DFT results

* H3OBr (R3m), sheet, 3 layers: LDA computed E_g^dir 4.024 eV
* CoSb2-type rhodium diphosphide, (100) facet, 10.6 Å film: HSE06 computed E_g^dir 0.383 eV
* K6O2Se (P-31m), (11-20) facet, 13.8 Å film: HISS+SOC computed E_g^dir 2.249 eV
* B2NP (Pmc2_1), (110) facet, 10.0 Å film: HSE06 computed E_g^dir 2.153 eV
* K2Hg2AsSb (P3m1), (11-20) surface, 4.7 Å film: HSE06 computed E_g^dir 1.543 eV
* CsLiMgS2 (I-4m2): HSEsol computed E_g^dir 4.372 eV, direction-averaged hole mass m_h (harmonic mean) 1.490 m_0
* Pb3SnSe4 (C2/m), (010) facet, 8.6 Å film: HSE06 computed E_g^dir 1.542 eV
* TaMoReSe6 (Cm): rVV10 computed E_g^dir 0.882 eV
* W2Mo3S4Se6 (Cm), sheet, 2 layers: vdW-DF2 computed E_g^dir 1.490 eV
* AgSbSe (Pnma): HSE06 computed E_g^dir 0.621 eV, direction-averaged hole mass m_h (harmonic mean) 0.172 m_0
* Pb2CdS3 (Immm), (001) facet, 12.1 Å film: HSEsol computed E_g^dir 1.918 eV
* In2AlAs2Sb (I-4m2): HISS+SOC computed E_g^dir 0.876 eV
* CsHSe, slab model of the (100) surface, about 10 Å thick (on the ordered crystal's own axes), with Rb for the outermost Cs: HSE06 computed E_g^dir 3.490 eV
* Pb5S2SeTe2 (Imm2): HSE06 computed E_g^dir 0.784 eV
* CdHg2S2Se (Cmc2_1), (010) facet, 10.9 Å film: PBEsol+D3(BJ) computed E_g^dir 0.900 eV
* potassium tetrafluoropalladate(II) (C2/m), (110) facet, 5.0 Å film: r2SCAN computed E_g^dir 2.414 eV
* Ca2SF2, slab model of the (11-20) surface, about 10 Å thick (on the ordered crystal's own axes), with Pb for the outermost Ca: HSEsol computed E_g^dir 3.211 eV
* CuBiO3 (P2_1/c), (001) facet, 8.4 Å film: PBEsol computed E_g^dir 0.474 eV
* CdSn5Se6 (C2/m): TM (remark: doubtful: the gap is so narrow that the bands may be crossed or inverted) computed E_g^dir 0.102 eV
* Ga3NPAs (Imm2), (010) facet, 7.4 Å film: HSEsol computed E_g^dir 0.732 eV
* ReTe2 (P-1), sheet, 2 layers: r2SCAN+D3(BJ) computed E_g^dir 1.051 eV
* Cs2CeCl6 (Fm-3m), (111) surface, 18.3 Å film: PBEsol computed E_g^dir 1.851 eV
* HgGa2Po4 (I-42m): HISS+SOC (remark: doubtful: the gap is so narrow that the bands may be crossed or inverted) computed E_g^dir 0.189 eV
* PdP2S6 (C2): HSE06+D3 computed E_g^dir 1.615 eV, direction-averaged hole mass m_h (harmonic mean) 0.811 m_0
* ordered LaAs0.5Sb0.5 (P6_3/mmc), (11-20) facet, 8.8 Å film: HISS computed E_g^dir 0.753 eV
* ordered ZnS0.6Se0.4 (Imm2), (100) facet, 3.9 Å film: HSE06 computed E_g^dir 3.774 eV
* Mg2Cd2ZnS5 (Cm), (010) facet, 4.0 Å film: PBEsol+D3 computed E_g^dir 3.085 eV
* M-YTaO4 (C2/c), (110) surface, 14.2 Å film: HSEsol computed E_g^dir 5.350 eV [lab value: bulk YTaO4 (C2/c): band gap = 5.0 eV (transmittance)]
* magnesium sesquicarbide (C2/m), (010) facet, 7.0 Å film: HSE03 computed E_g^dir 2.298 eV
* lisiguangite (CuPtBiS3), (001) facet, 12.5 Å film: PBEsol computed E_g^dir 0.576 eV
* ordered In0.4Ga0.6Sb (I-4m2), (100) facet, 6.7 Å film: HSE06 computed E_g^dir 0.664 eV [lab value: bulk In0.4Ga0.6Sb (alloy, F-43m): band gap = 0.4 eV (polycrystal, 300 K, electrical and optical)]
* GeSbTe (Pnna), sheet, 1 layer: TASK computed E_g^dir 2.010 eV